[r2SCAN+SOC] SrMgCu2Ga2 (No. 164): V/N = 19.5 Å³ per atom
[DFT-r2SCAN] HfCu2 (No. 139): V/N = 14.8 Å³ per atom
[DFT-r2SCAN] Au4TeSe5 (No. 87): V/N = 21.4 Å³ per atom
[r2SCANh] TaInF6 (Fm-3m): V/N = 25.8 Å³ per atom
[DFT-PBEsol] BaSrMg4Ag6 (No. 191): V/N = 22.6 Å³ per atom
[DFT (LDA)] PdPtSi (No. 216): V/N = 14.8 Å³ per atom
[DFT-PBEsol] InCu (No. 194), 5 GPa: V/N = 17.4 Å³ per atom
[DFT-r2SCAN] rock-salt CaO (Fm-3m), +1.6% uniaxial strain along [110]: V/N = 13.9 Å³ per atom [experiment: unstrained CaO (Fm-3m): volume = 13.92 Å³/atom (298 K, diffraction)]
[CHGNet 0.3.0 (machine-learned potential)] AgPb2Br5 (C2/c), at 1 GPa (remark: doubtful: it relaxed to a cell whose proportions differ from the given one's by over 8%): V/N = 30.0 Å³ per atom [experiment: AgPb2Br5 (C2/c) at ambient pressure: volume = 29.22 Å³/atom (diffraction)]
[DFT-r2SCAN] TlAlPAs (No. 160): V/N = 25.0 Å³ per atom
[DFT-PBEsol] CdLaLuSiO6 (No. 146): V/N = 11.8 Å³ per atom
[DFT (LDA)] Zr2NbAu (No. 123): V/N = 18.9 Å³ per atom
[DFT-PBEsol] WPt2 (No. 139): V/N = 15.3 Å³ per atom
[SG4] In2Al2N3As (Cmm2): V/N = 15.3 Å³ per atom
[DFT-PBEsol] NbIr5Al4 (No. 123): V/N = 13.8 Å³ per atom
[DFT-PBEsol] BaZn2Al3 (No. 191): V/N = 20.3 Å³ per atom
[DFT-HSE06] Rb2MgSiO4 (No. 121): V/N = 16.1 Å³ per atom
[HSE12s] ScInAlGaN4 (No. 8): V/N = 10.4 Å³ per atom
[DFT-PBEsol] Ca3CdO4 (Pm-3m): V/N = 13.3 Å³ per atom
[DFT (LDA)] PdNiO2 (No. 166), +1% equibiaxial strain in (0001): V/N = 10.3 Å³ per atom
[DFT-PBEsol] IrCu2Al (No. 10): V/N = 12.7 Å³ per atom
[DFT-r2SCAN] LuNi2B2C (I4/mmm), +0.5% uniaxial strain along [001]: V/N = 10.4 Å³ per atom
[DFT-r2SCAN] InHgBi2As2 (No. 6): V/N = 27.4 Å³ per atom
[PET-OMat-S (machine-learned potential)] chalcopyrite magnesium silicon phosphide, +1% strain applied along the [100] axis: V/N = 21.2 Å³ per atom [experiment: unstrained MgSiP2 (I-42d): volume = 20.65 Å³/atom (diffraction)]
[DFT-PBEsol] Li4RaSb2 (No. 166), +0.5% equibiaxial strain in (0001): V/N = 25.0 Å³ per atom
[HISS] TiTaIn2 (P4/mmm): V/N = 18.9 Å³ per atom
[DFT-PBEsol] KAgTe (No. 189): V/N = 26.9 Å³ per atom
[DFT-PBEsol] Ag2HgGeS4 (No. 121): V/N = 22.4 Å³ per atom
[sX-LDA] ZrSn2S3Se3 (No. 156), -0.75% strain applied along the [11-20] axis: V/N = 23.6 Å³ per atom
[DFT-PBEsol] rock-salt barium oxide (No. 225), 1 GPa: V/N = 20.4 Å³ per atom
[DFT-r2SCAN] In2Al3P5 (No. 119), 1 GPa: V/N = 22.2 Å³ per atom
[MACE-MPA-0 (machine-learned potential)] InGa6N4Sb3 (No. 8): V/N = 18.8 Å³ per atom